Y3GaS6 (Cmc21): calculated and measured properties

Band gap. Calculations give 3.84 eV with GLLB-SC, 2.50 eV with DFT (r2SCAN), 3.54 eV with G0W0 with spin-orbit coupling, 1.91 eV with DFT-PBEsol, 3.59 eV with GW (G₀W₀@r²SCAN), 3.09 eV with hybrid DFT (HSE06), 1.99 eV with AM05, 2.08 eV with optB86b-vdW, 9.52 eV with Hartree-Fock, 3.27 eV with TASK, 3.53 eV with DD-r²SCANH with spin-orbit coupling and 2.44 eV with r²SCAN+rVV10. Experiment gives 2.88 eV (powder, optical absorption edge).